Simulation summary

PET-OMAD-S (machine-learned potential) run on Li₃AlP₂ [Ibam] finished: bulk modulus = 42 GPa
PET-MAD-S 1.6 (machine-learned potential) run on Fr6Te2SeS [P3] finished: volume = 47.0 Å³/atom
r2SCAN+SOC run on BaCu₂ [P6/mmm] finished: formation energy = 0.01 eV/atom
r2SCAN run on HfW₄VN₆ [P3m1] (remark: not the ground state; doubtful) finished: formation energy = -0.36 eV/atom
r2SCAN run on Ga₂Al₄PNAs₄ [Cm], +3% shear strain between [001] and [010] finished: computed smallest direct gap = 0.716 eV
HSE06 run on CaLaRu₄P₄ [Cmmm] finished: computed band gap = 0.00 eV
r2SCAN run on BeOsSi [I4mm] finished: lattice constant a = 2.990 Å, lattice constant c = 7.596 Å, density = 11.11 g/cm³, mean distance to the nearest neighbour = 2.455 Å
HSE06 run on Cs₂SnClBr₅ [I4mm] finished: volume = 37.8 Å³/atom
N12 run on LaCuSb [P63/mmc] finished: density of states within about 0.2 eV of the Fermi level = 0.902 states/eV per atom
PBEsol run on Rb₂Mg₂AsBi [P4mm] finished: computed smallest direct gap = 0.577 eV
evGW0@r2SCAN run on PdHgF₆ [R-3], on the lattice of NiHgF6 finished: computed smallest direct gap = 4.757 eV
r2SCAN run on BaCu2Ga [C2/m] finished: volume = 22.4 Å³/atom
r2SCAN run on Sn5S2Se2Te [R3m] finished: lowest optical phonon at the zone centre (negative if imaginary) = 30.12 cm⁻¹
HSE06 run on Ba₄SSe₃ [Cmmm], -1.2% biaxial strain in the (100) plane finished: computed band gap = 2.83 eV
PBEsol+D3(BJ) run on rock-salt burnt lime, -1% biaxial strain in the (111) plane finished: computed smallest direct gap = 3.922 eV [experiment: unstrained CaO (NaCl type, Fm-3m): smallest direct gap = 6.88 eV (single crystal, 2 K, direct gap at X point)]
PBEsol run on BaAg₂SnS₂Se₂ [C2] finished: lowest optical phonon at the zone centre (negative if imaginary) = 34.56 cm⁻¹
PBEsol run on Ta₄NbV₂ [Cmmm] finished: formation energy = 0.03 eV/atom
r2SCAN run on TiAg5 [P4/mmm] (remark: doubtful: a missing or small moment may come from starting with too little spin, or none) finished: resistivity at 300 K = 22.8 μΩ cm
PBEsol run on CaAg2As2 [P-3m1] finished: formation energy = -0.33 eV/atom
HSE06+D3(BJ) run on MgZnPb₂Br₈ [C2/m], -4.5% uniaxial strain along [010] finished: computed smallest direct gap = 3.574 eV, energy relative to the unstrained cell = 8.078 meV/atom, uniaxial stress, positive in tension = -2.041 GPa
r2SCAN run on AuAgSn [F-43m] finished: volume = 22.3 Å³/atom
HLE16 run on Mg₃SeS₂ [Cmcm] finished: mean electronic relative permittivity = 4.821, long-wavelength refractive index (mean over directions) = 2.196
MACE-MPA-0 (machine-learned potential) run on TaMo₂Mn [Immm] (remark: without LO-TO splitting) finished: highest zone-center phonon = 250 cm-1
mBEEF run on NaLiTa₂S₄ [P-3m1], -0.5% biaxial strain in the (0001) plane finished: volume = 16.2 Å³/atom
PBEsol run on HfNi₄ [I4/m], on the lattice of TaNi4 (remark: without LO-TO splitting) finished: highest zone-center phonon = 274 cm-1
r2SCAN run on CdHg4S5 [Imm2] finished: volume = 25.9 Å³/atom
PBEsol run on YSc₂Pd₃ [P4/mmm] finished: resistivity times mean free path, ρλ (in the basal plane) = 8.839 10⁻¹⁶ Ω m², resistivity times mean free path, ρλ (along c) = 9.152 10⁻¹⁶ Ω m², Poisson's ratio (Hill average) = 0.349, longitudinal speed of sound in a polycrystal = 4.708 km/s, transverse speed of sound in a polycrystal = 2.265 km/s, elastic Debye temperature = 286.6 K
r2SCAN run on Pb₄Cd₂S₃Se₃ [C2/m] finished: lowest optical phonon at the zone centre (negative if imaginary) = -40.61 cm⁻¹
SCAN0 run on PbClI [Pnma] finished: computed band gap = 4.42 eV
PET-OMat-S (machine-learned potential) run on 4H-ZnS [P63mc], at 5 GPa finished: volume = 19.0 Å³/atom [experiment: ZnS (4-layer polytype, P63mc) at ambient pressure: volume = 19.81 Å³/atom (diffraction)]
r2SCAN run on Cs₂PbCl₂At₂ [I4/mmm], at 1.5 GPa finished: change in volume = -8.059 %
r2SCAN0 run on BiCuSeO [P4/nmm], -0.75% biaxial strain in the (001) plane finished: computed smallest direct gap = 2.439 eV